First-principles data

At the HSE06@PBE level, the (110) surface of CsKF2 [P4/mmm] (11.7 Å film) shows a calculated min. direct gap of 6.277 eV.
According to HSEsol, an ultrathin sheet of SnGeBi4Se8 [Cm, #8] (1-layer) has a calculated min. direct gap of 0.478 eV.
At the PBE0@PBE level, yttrium oxyiodide [P4/nmm, #129] shows a calculated min. direct gap of 5.487 eV.
According to DFT (LDA), a sheet of 3R-MoTe2 [R3m] (1 layer) has a calculated min. direct gap of 1.089 eV. Experimentally, bulk MoTe2 (P63/mmc) has a smallest direct gap of 1.06 eV (spectroscopic ellipsometry).
According to WC, a NaCl-type sodium hydride(001) slab (21.5 Å thick) has a calculated min. direct gap of 3.774 eV.
At the HSE06@PBE level, a Ga2Al3P4As(010) slab [Cm, #8] (7.8 Å thick) shows a calculated min. direct gap of 2.245 eV.
At the HSEsol level, a beta-tin nitride(0001) slab (6.9 Å thick) shows a calculated min. direct gap of 1.156 eV. In the lab, bulk Sn3N4 (Fd-3m) shows a band gap of 1.6 eV (powder, soft X-ray absorption and emission spectroscopy).
At the PBE0@PBE level, a K2Sn2AsSb(11-20) slab [P3m1, #156] (4.3 Å thick) shows a calculated min. direct gap of 1.866 eV.
At the DFT (LDA) level, a Cd2SeTe(11-20) slab [P3m1, #156] (6.7 Å thick) shows a calculated min. direct gap of 1.610 eV.
At the HSE06@PBE level, an ultrathin sheet of indium gallium oxide InGaO2 [R3m, #160] (2L) shows a calculated min. direct gap of 1.542 eV.
According to PBE0@PBE, the (010) surface plane of lithium tantalum niobium nitride Li2TaNbN4 [C2/m, #12] (7.6 Å thick) has a calculated min. direct gap of 2.443 eV.
At the optB88-vdW level, the (11-20) surface of alpha-GeTe [R3m] (10.4 Å film) shows a calculated min. direct gap of 0.680 eV.
According to DFT-PBE, HfSiC2 [R3m, #160] has a calculated min. direct gap of 1.259 eV.
According to rSCAN, GeSiO4 [C222_1, #20] has a calculated min. direct gap of 5.079 eV.
At the HSEsol level, an ultrathin sheet of indium monosulfide [P-6m2, #187] (3L) shows a calculated min. direct gap of 1.943 eV. Experimentally, bulk InS (β, orthorhombic) has a smallest direct gap of 2.58 eV.
According to HSE06@PBE, a lithium calcium silicate(100) slab [I-42m, #121] (7.6 Å thick) has a calculated min. direct gap of 5.373 eV.
According to rev-vdW-DF2, an ultrathin sheet of alpha-germanium selenide (3L) has a calculated min. direct gap of 0.972 eV. As measured, GeSe (Pnma) has a smallest direct gap of 1.52 eV (nanostructure, 4 layers, diffuse reflectance).
At the DFT (LDA) level, an ultrathin sheet of WSeTe [Imm2, #44] (2L) shows a calculated min. direct gap of 1.122 eV.
At the DFT-PBE level, the (10-10) surface plane of scandium aluminum nitride ScAlN2 [R-3m, #166] (3.5 Å thick) shows a calculated min. direct gap of 1.781 eV.
According to PBE+D4, a potassium fluoride(001) slab [Fm-3m, #225] (21.3 Å thick) has a calculated min. direct gap of 5.371 eV. In experiments on bulk KF (Fm-3m), the band gap is 11.0 eV.
At the HSE06@PBE level, a lead fluoride(111) slab [Fm-3m, #225] (3.5 Å thick) shows a calculated min. direct gap of 5.877 eV. Experimentally, bulk PbF2 (cubic, Fm-3m) has a band gap of 5.0 eV.
According to HSE06@PBE, Na3Li3Cl4I2 [P2/m, #10] has a calculated min. direct gap of 3.969 eV.
At the PBE0@PBE level, the (11-20) surface of Ga2AlN3 [P3m1] (6.3 Å film) shows a calculated min. direct gap of 3.947 eV. Experiment gives Ga2AlN3 (alloy, P63mc) a band gap of 4.09 eV (film, photoluminescence peak).
At the DFT-HSE06 level, the (110) surface plane of lead tin telluride PbSnTe2 [P4/mmm, #123] (6.4 Å thick) shows a calculated min. direct gap of 1.237 eV.
At the HSE06@PBE level, the (10-10) surface of 2H-SiC [P63mc] (8.0 Å film, hydrogen-capped) shows a calculated min. direct gap of 4.285 eV. Experiment gives bulk SiC (3C, F-43m) a smallest direct gap of 6.0 eV (298 K).
According to PBE0@PBE, Ga2Al3P3As2 [Imm2] has a calculated min. direct gap of 2.935 eV.
According to rev-vdW-DF2, the (11-20) surface plane of mercury zinc sulfide Hg2Zn3S5 [R3m, #160] (3.9 Å thick) has a calculated min. direct gap of 1.993 eV.
At the DFT (LDA) level, an ultrathin sheet of Ge2SSe [Pmc2_1, #26] (3L) shows a calculated min. direct gap of 0.988 eV. When bulk Ge2SSe (alloy, Pnma) is measured, the smallest direct gap is 1.38 eV (polarised absorption and photoreflectance).
At the LAK level, a tetragonal γ-lithium aluminate(001) slab (7.8 Å thick) shows a calculated min. direct gap of 4.343 eV.
According to HSE06@PBE, the (010) surface of SnSi2Ge3 [Imm2] (12.1 Å film, hydrogen-capped) has a calculated min. direct gap of 1.166 eV.
According to DFT (LDA), a rubidium bromide(110) slab [Pm-3m, #221] (16.8 Å thick) has a calculated min. direct gap of 3.721 eV. As measured, bulk RbBr (NaCl structure, Fm-3m) has a band gap of 7.51 eV.
At the PBE+D3(BJ) level, a sheet of Bi2Te3 [R-3m] (2 layers) shows a calculated min. direct gap of 0.579 eV. Experiment gives bulk Bi2Te3 (R-3m) a smallest direct gap of 0.18 eV.